Calculated properties

Calculations on tetragonal La₂CoO₄ (space group I4/mmm, No. 139) with vdW-DF2 yield a magnetic moment of 0.2 μB per atom. Calculations on Ba₂ZrFeO₆ (space group Fm3̄m, No. 225) (under 12 GPa pressure) with r2SCAN meta-GGA yield a magnetic moment of 0.2 μB per atom. Calculations on Co₄Cu₃ (space group P3m1, No. 156) (+1.5% shear, axes [11̄00] and [112̄0]) with GGA-PBEsol yield a magnetic moment of 0.9 μB per atom. With GGA-PBE, we obtain for RhCo3 (space group P-6m2) a magnetic moment of 1.4 μB per atom. Calculations on Co₂InNi (space group Cmmm, No. 65) (at the lattice parameters of Co₂PdNi) with GGA-PBEsol yield a magnetic moment of 0.7 μB per atom. Calculations on MnFe₃PdNi₃ (space group P4mm, No. 99) (+1% strain along [110], no Poisson relaxation) with GGA-PBE yield a magnetic moment of 1.8 μB per atom. With r2SCAN meta-GGA, we obtain for Ni₃SO₆ (space group R3, No. 146) (remark: not the ground state) a magnetic moment of 0.6 μB per atom. Calculations on CaCdMnO₄ (space group I4mm, No. 107) with GGA-PBEsol yield a magnetic moment of 0.0 μB per atom. With GGA-PBEsol, we obtain for Co₂AgCu₂ (space group C2/m, No. 12) (+2% strain applied along the [001] axis) a magnetic moment of 0.7 μB per atom. Calculations on Cu₃GeO₄ (space group Cm, No. 8) (at the lattice parameters of Sn₃GeO₄) with DFT-LDA yield a magnetic moment of 0.0 μB per atom. Calculations on VHI (space group P63/mmc) (at 2 GPa) with GGA-PBE yield a magnetic moment of 1.0 μB per atom. With GGA-PBE, we obtain for Sr₂Ni₆Au₃ (space group R3̄c, No. 167) a magnetic moment of 0.2 μB per atom. With revPBE, we obtain for an atomically thin sheet of chromic chloride a magnetic moment of 0.8 μB per atom. With PBE+U, we obtain for huntite-type YFe₃B₄O₁₂ (space group R32, No. 155) a magnetic moment of 0.2 μB per atom. Calculations on FeCo₂Pd (space group P4mm, No. 99) with TPSS yield a magnetic moment of 1.7 μB per atom. Calculations on Ni₃Fe (space group R3̄m, No. 166) with WC yield a magnetic moment of 1.1 μB per atom. As measured, Fe0.25Ni0.75 (Pm-3m) has a saturation moment per atom of 1.22 μB (single crystal, 300 K, atomically ordered, volume magnetization). With HSE06 hybrid DFT, we obtain for LaAs₂FeO₆ (space group R3m, No. 160) a magnetic moment of 0.5 μB per atom. Calculations on BaMnPAs (space group I4/mmm, No. 139) with GGA-PBE yield a magnetic moment of 0.0 μB per atom. Calculations on Sr2ZrRuO6 (space group I4/m) (-4.5% biaxial strain in the (001) plane, other dimensions held) with r2SCAN meta-GGA yield a magnetic moment of 0.2 μB per atom. Calculations on an atomically thin sheet of VSn₂PtS₈ (isotropic in-plane strain of -1.6%) with GGA-PBE yield a magnetic moment of 0.1 μB per atom. With PBE+U, we obtain for Sr4VMo2O12 (space group P-1) a magnetic moment of 0.1 μB per atom. Calculations on Cu₂NiSe₃ (space group P6̄m2, No. 187) (under 6 GPa pressure) with GGA-PBE (remark: doubtful) yield a magnetic moment of 0.1 μB per atom. Calculations on RuCo (space group P3m1, No. 156) ((0001)-plane biaxial strain: -2%) with GGA-PBEsol yield a magnetic moment of 0.5 μB per atom. With PBE+D3(BJ), we obtain for chromous fluoride (space group P2₁/c, No. 14) ((100)-plane biaxial strain: +2.4%) a magnetic moment of 1.3 μB per atom. With r2SCAN meta-GGA, we obtain for CoFe (space group Pm-3m) a magnetic moment of 2.4 μB per atom. In experiments on it, the saturation moment per atom is 2.5 μB (ordered CsCl type, 298 K, atomically ordered, approximate value). Calculations on Ti₃C₂Cr (space group P6₃/mmc, No. 194) with GGA-PBE yield a magnetic moment of 0.3 μB per atom. With GGA-PBE, we obtain for MnCo3 (space group P4/mmm) (+1% biaxial strain in the (001) plane) a magnetic moment of 2.1 μB per atom. Experimentally, unstrained Co0.75Mn0.25 (alloy, Fm-3m) has a saturation moment per atom of 0.5 μB (magnetisation). Calculations on C15 GdPt₂ with GGA-PBEsol yield a magnetic moment of 0.0 μB per atom. When it is measured, the saturation moment per atom is 2.26 μB. Calculations on LiMnAs (space group P4/nmm, No. 129) with GGA-PBE yield a magnetic moment of 0.5 μB per atom. With GGA-PBE, we obtain for CaMnSi (space group P4/nmm, No. 129) (-0.75% strain applied along the [001] axis) a magnetic moment of 0.7 μB per atom. With GGA-PBEsol, we obtain for NbWV₂O₈ (space group Cmm2, No. 35) ((100)-plane biaxial strain: +2.4%) a magnetic moment of 0.2 μB per atom. With GGA-PBEsol, we obtain for LiCrPBr (space group P3m1, No. 156) ((0001)-plane biaxial strain: +1.5%) a magnetic moment of 0.8 μB per atom.